CaMgY2(110) surface (P4/mmm), t_film = 7.9 Å / r²SCAN+SOC / calculated band-gap energy: 0.00 eV
HfTaS2Se2 (C2/m), Br(S), 1-in-12 replacement / HSE06+D3(BJ) / substitution energy: -0.30 eV
BaSbAs (P21/m) / r²SCAN-L (remark: doubtful) / mean density of states in a window of roughly ±0.2 eV centred on E_F: 0.290 states/eV per atom
La3Pt2NiSn3 (P-62m) / r2SCAN / a-axis length: 7.690 Å / lattice parameter c: 4.110 Å / D_calc: 9.638 g/cm³ / mean nearest-neighbor separation: 2.921 Å / shortest nearest-neighbor distance: 2.749 Å
MgCu2SnTe4 (P-42m) / HSE06 / K_0: 45 GPa
Si3C2Ge(100) surface (Pmn21), t_film = 9.3 Å / HSE06 / E_vac − E_VBM: 5.27 eV
VAl12 (Im-3) / r2SCAN / a-axis length: 7.525 Å
molybdenum ditelluride (P63mc), 2D sheet, 3-layer / r²SCAN+rVV10 (remark: doubtful) / CBM depth below vacuum: 3.93 eV [observed: MoTe2 (P63/mmc): electron affinity 4.14 eV (film, 5.6 nm, UPS valence edge combined with the Tauc gap)]
Mn2CrGeN(100) surface (I4/mcm), t_film = 5.2 Å / MACE-MPA-0 (machine-learned potential) (remark: doubtful) / surface energy: 1.45 J/m^2
Pd2Sb (Cc), Bi(Sb) (9-fold site), 1-in-12 replacement / PBEsol / substitution energy: 0.79 eV
cubic BaF2 (Fm-3m), (110) surface, 10.9 Å film / r²SCAN+rVV10 / surface energy: 0.60 J/m^2 [observed: BaF2 (Fm-3m): surface energy 0.28 J/m² (experimental)]
AuCu2Zn (I-4m2) / PBEsol / formation energy per atom: -0.13 eV per atom
molybdenum diphosphide(100) surface (Cmc21), t_film = 6.2 Å / HSE06 / electron work function: 4.43 eV
Ca3Pd2 (R-3) / HSE06 / mean density of states in a window of roughly ±0.4 eV centred on E_F: 0.355 states/eV per atom
La4RuSn (C2/c), Ca(La) (next to 8 La, 2 Ru and 2 Sn), 1-in-16 replacement / HISS (remark: doubtful: the cells may differ in a second way, such as a distortion that only some of them made, so their differences needn't come from the stated change) / mean density of states in a window of roughly ±0.4 eV centred on E_F: 0.685 states/eV per atom
NiAs-type scandium monotelluride(11-20) surface, t_film = 6.1 Å / PBEsol / mean density of states in a window of roughly ±0.2 eV centred on E_F: 0.823 states/eV per atom
Rh3PtAl4 (Pmmm) / MS-PBEl / mean density of states in a window of roughly ±0.4 eV centred on E_F: 0.291 states/eV per atom
Ca3CuN2O (P4/mmm), (110) surface, 9.8 Å film / r²SCAN+rVV10 / surface energy: 0.88 J/m^2
AuIn(001) surface (Cmcm), t_film = 10.7 Å / HSE06 / electron work function: 4.34 eV
Cs2Ca2H2ClF3 (Fmmm) / r2SCAN (remark: doubtful: the cell and its end members may not have kept one structure) / excess enthalpy over a mechanical mixture of P4/mmm CsCaHF2 and P4/mmm CsCaHCl2: 37.94 meV/atom
ScHf2Pt2 (P4/mbm), Hf(Sc) (q = 0), 30-atom supercell / PBEsol / mean density of states in a window of roughly ±0.4 eV centred on E_F: 0.915 states/eV per atom
Zr3RuRh2(10-10) surface (P-3m1), t_film = 11.9 Å / PBEsol / mean density of states in a window of roughly ±0.2 eV centred on E_F: 0.821 states/eV per atom
CdSn4Se5 (I4), V(Se) (q = 0) (next to 1 Cd and 5 Sn), 30-atom cell, μ_i = μ_i(pure element) / MACE-MPA-0 (machine-learned potential) / defect formation energy: 1.56 eV
ScTaRuFe (F-43m), (110) surface, 4.4 Å film / r²SCAN-L / calculated band-gap energy: 0.00 eV
CaCu2GeS4 (I-42m), (100) surface, 8.7 Å film / HSE06 / calculated band-gap energy: 2.18 eV
La3YO6 (P-6m2), V(La) (q = 0) (site 2 of 3), 30-atom supercell / RS-DDH / calculated widest gap in the density of states around E_F: 3.289 eV / net spin magnetization integrated over the cell: 1 μB / maximum local spin moment: 0.260 μB
Ti5Co7(10-10) surface (P-3m1), t_film = 8.2 Å / r2SCAN (remark: doubtful) / magnetic moment per atom: 0.44 μB/atom
VSe (Pnma) / r2SCAN / mean density of states in a window of roughly ±0.4 eV centred on E_F: 0.770 states/eV per atom
BaMg2AuAg (I4mm), (100) surface, 4.5 Å film / r²SCAN+SOC / surface energy: 0.72 J/m^2
MgSn4ZnO6 (Cm), sheet, 2 layers / LDA / directionally averaged hole effective mass (harmonic mean): 1.825 mₑ
CoB (I41/amd), (110) surface, 5.2 Å film / SOGGA (remark: doubtful: it includes the strain energy of another functional's geometry) / surface energy: 2.77 J/m^2
Zr2VTe4(110) surface (C2/m), t_film = 11.2 Å / BEEF-vdW / magnetic moment per atom: 0.38 μB/atom